Zr8In4Cd3Ga [I4/mmm], -1% uniaxial strain along [001] | DFT (r2SCAN) | unit-cell edge length a: 6.305 angstrom | c-axis lattice parameter: 17.11 angstrom | ρ_calc: 7.793 g cm⁻³ | mean nearest-neighbour distance: 3.061 angstrom | shortest bond length from In to its first coordination sphere: 3.120 angstrom | maximum first-shell bond length around indium: 3.153 angstrom
AlCu2BS4 [C2, no. 5] | hybrid DFT (HSE06) | unit-cell edge length a: 7.303 angstrom | unit-cell parameter b: 9.795 angstrom | c-axis lattice parameter: 5.166 angstrom | ρ_calc: 3.726 g cm⁻³ | mean nearest-neighbour distance: 2.072 angstrom
C10H24Cu2N4O8 [P-1], at 2 GPa | r2SCAN+D3(BJ) (remark: not the ground state) | unit-cell edge length a: 5.909 angstrom | ρ_calc: 2.070 g cm⁻³ | mean nearest-neighbour distance: 1.179 angstrom | shortest bond length from O to its first coordination sphere: 1.226 angstrom | maximum first-shell bond length around oxygen: 1.418 angstrom | volumetric strain: -8.302 %
Zn8S5Se2Te [P3m1], -0.75% biaxial strain in the (0001) plane | DFT (r2SCAN) | unit-cell edge length a: 3.893 angstrom | c-axis lattice parameter: 25.79 angstrom | ρ_calc: 4.754 g cm⁻³ | mean nearest-neighbour distance: 2.365 angstrom | shortest bond length from S to its first coordination sphere: 2.325 angstrom | maximum first-shell bond length around sulfur: 2.366 angstrom
Pb2SBr2 [R-3m, no. 166] | r2SCAN+rVV10 | unit-cell edge length a: 4.286 angstrom | c-axis lattice parameter: 29.52 angstrom | ρ_calc: 6.431 g cm⁻³ | mean nearest-neighbour distance: 3.009 angstrom
ordered Hf0.5Ti0.5O2 [P-421m, no. 113] | DFT-PBEsol | unit-cell edge length a: 4.703 angstrom | c-axis lattice parameter: 6.149 angstrom | ρ_calc: 7.088 g cm⁻³ | mean nearest-neighbour distance: 1.969 angstrom | shortest bond length from Ti to its first coordination sphere: 1.941 angstrom | maximum first-shell bond length around titanium: 2.004 angstrom; vs measured: Hf0.5Ti0.5O2 (Pbcn): density 7.21 g/cm³
PtCo2W [I4/mmm, no. 139], at a pressure of 5 GPa | DFT-PBEsol | unit-cell edge length a: 4.221 angstrom | c-axis lattice parameter: 5.567 angstrom | ρ_calc: 16.64 g cm⁻³ | mean nearest-neighbour distance: 2.528 angstrom
Sm4SbSe3 [I4/mmm, no. 139], biaxially strained by -3% in the (001) plane | DFT-PBEsol | unit-cell edge length a: 5.884 angstrom | c-axis lattice parameter: 12.13 angstrom | ρ_calc: 7.594 g cm⁻³ | mean nearest-neighbour distance: 2.943 angstrom | shortest bond length from Se to its first coordination sphere: 2.942 angstrom | maximum first-shell bond length around selenium: 3.032 angstrom
V2GaC [P63/mmc], +2% biaxial strain in the (0001) plane | DFT (r2SCAN) | unit-cell edge length a: 2.976 angstrom | c-axis lattice parameter: 12.59 angstrom | ρ_calc: 6.317 g cm⁻³ | mean nearest-neighbour distance: 2.192 angstrom | shortest bond length from Ga to its first coordination sphere: 2.694 angstrom | maximum first-shell bond length around gallium: 2.976 angstrom; vs measured: unstrained V2GaC (MAX phase, P63/mmc): a = 2.93, c = 12.84 Å; unstrained V2GaC (P63/mmc): density 6.39 g/cm³ (theoretical density from lattice parameters)
V2HfSiC4 [P3m1, no. 156] | DFT (r2SCAN) | unit-cell edge length a: 3.317 angstrom | c-axis lattice parameter: 10.15 angstrom | ρ_calc: 6.118 g cm⁻³ | mean nearest-neighbour distance: 1.938 angstrom | shortest bond length from Si to its first coordination sphere: 1.839 angstrom | maximum first-shell bond length around silicon: 1.998 angstrom
Co3P4 [Immm, no. 71] | DFT-PBEsol | unit-cell edge length a: 2.525 angstrom | unit-cell parameter b: 3.284 angstrom | c-axis lattice parameter: 21.15 angstrom | Co-site bond distance averaged over the first neighbor shell: 2.372 angstrom
ordered CsMg0.5Cd0.5Sb0.75As0.25 [Fmm2, no. 42] | DFT (r2SCAN) | unit-cell edge length a: 9.715 angstrom | unit-cell parameter b: 9.760 angstrom | c-axis lattice parameter: 18.00 angstrom | ρ_calc: 4.845 g cm⁻³ | mean nearest-neighbour distance: 3.157 angstrom | shortest bond length from Sb to its first coordination sphere: 2.937 angstrom
SrYCuS2Se [Cmcm] | DFT (r2SCAN) | unit-cell edge length a: 3.975 angstrom | unit-cell parameter b: 13.29 angstrom | c-axis lattice parameter: 10.51 angstrom | ρ_calc: 4.583 g cm⁻³ | mean nearest-neighbour distance: 2.540 angstrom
VTa2TiS8 [P2/m, no. 10] | r2SCAN+D3(BJ) | unit-cell edge length a: 5.861 angstrom | unit-cell parameter b: 3.372 angstrom | c-axis lattice parameter: 11.59 angstrom | ρ_calc: 5.201 g cm⁻³ | mean nearest-neighbour distance: 2.425 angstrom | cell angle beta (conventional cell): 90.08 °
TaHf3S2Te5Se [Pm, no. 6], biaxially strained by -3% in the (010) plane | r2SCAN+D3(BJ) | unit-cell edge length a: 8.852 angstrom | unit-cell parameter b: 3.801 angstrom | c-axis lattice parameter: 9.261 angstrom | ρ_calc: 7.981 g cm⁻³ | mean nearest-neighbour distance: 2.650 angstrom | shortest bond length from Ta to its first coordination sphere: 2.595 angstrom
TiSOCl6 [P-1, no. 2], at a pressure of 2 GPa | r2SCAN+D3(BJ) | unit-cell edge length a: 5.844 angstrom | unit-cell parameter b: 7.254 angstrom | c-axis lattice parameter: 10.47 angstrom | ρ_calc: 2.624 g cm⁻³ | mean nearest-neighbour distance: 2.027 angstrom | shortest bond length from Ti to its first coordination sphere: 2.177 angstrom; vs measured: TiSOCl6 (P-1): a = 6.179, b = 7.675, c = 10.714 Å (140 K, X-ray diffraction, on the paper's own axes)